First-principles data

| crystal | space group | case | functional | volume [Å^3/atom] | measured |
|---|---|---|---|---|---|
| InGaSTe | P-3m1 | -1% biaxial strain in the (0001) plane | rVV10 | 28.9 | - |
| I | P2/c | +1% biaxial strain in the (001) plane | DFT-LDA | 38.4 | unstrained I (Cmce): volume = 41.15 Å³/atom (100 K, diffraction) |